Within r²SCAN, Pt3 Sc2 Zn2 [C2/m] is found to have a shear modulus of 39.2 GPa, a Young's modulus of 106 GPa, a Poisson ratio of 0.35, a density of 11.4 g/cm³, a hydrostatic bulk modulus of 112 GPa and a universal anisotropy index of 1.7.

Within r2SCAN+rVV10, KSrYCl6 [P-31c] is found to have an energy above hull of 48 meV/atom, a cohesive energy of 4.35 eV/atom and a density of 2.49 g/cm³.

Ba1 Fe2 Nb4 O14 [P-1] was studied in r2SCAN+U, where its elastic constant (C45) equals -0.1 GPa, its elastic constant (C46) equals -1.1 GPa and its elastic constant (C56) equals 6.5 GPa.

Ge(NH3)2F4 [P21/c] was studied in r2SCAN + SOC, where its valence spin splitting equals 0.00 meV, its valence spin splitting coefficient α equals 0.00 eV Å, its conduction spin splitting equals 0.00 meV and its conduction spin splitting coefficient α equals 0.00 eV Å.

Within r²SCAN, Nb1 Pt1 Ru1 [Cmcm] is found to have a mean Bader charge (Nb) of 1.36 e, a mean Bader charge (Ru) of -0.37 e and a mean Bader charge (Pt) of -0.99 e.

C10H10ClN3O2S [Cc] was studied in r2SCAN+rVV10, where its electron density of states mass equals 8.7 m_e, its effective density of conduction states at 300 K equals 6.4e+20 per cm³, its distance to the next conduction band equals 0.00 eV, its hole mass equals 6.1 m_e, its hole density of states mass equals 5.0 m_e and its effective density of valence states at 300 K equals 2.8e+20 per cm³.

Au2 Ba1 S2 [I41/amd] was studied in HSE, where its calculated band gap equals 2.46 eV. Measurements on Au2 Ba1 S2 (I41/amd) find an optical gap of 2.49 eV (at an unstated temperature).

Within r²SCAN, Cu1 Ir2 Si3 Sr2 [Amm2] is found to have a nearest neighbours (Cu–Si) of 2.39 Å, a nearest neighbours (Ir–Si) of 2.41 Å, a nearest neighbours (Sr–Si) of 3.14 Å and a nearest neighbours (Sr–Cu) of 3.15 Å.

Ta2NiGa3 [P63/mmc] was studied in r²SCAN, where its reflectance (450 nm) equals 49 %, its reflectance (550 nm) equals 51 %, its reflectance (633 nm) equals 48 % and its reflectance (650 nm) equals 47 %.

Within r2SCAN+U+rVV10, RbMnPuCl6 [P-31c] is found to have a distance to the next valence band of its spin of 0.00 eV and a distance to the valence top of the other spin of 1.56 eV.

Within r²SCAN, Co1 P1 Zr1 [Pnma] is found to have a bulk modulus of 206 GPa.

Within r²SCAN, Rh1 Sc1 Y1 [Pnma] is found to have a field gradient Vzz (Y) of -1.82 ×10²¹ V/m², a field gradient's asymmetry (Y) of 0.35, a field gradient Vzz (Sc) of 0.95 ×10²¹ V/m², a field gradient's asymmetry (Sc) of 0.03, a quadrupole coupling size (Sc) of 5.04 MHz and a highest NQR line (Sc) of 1.08 MHz.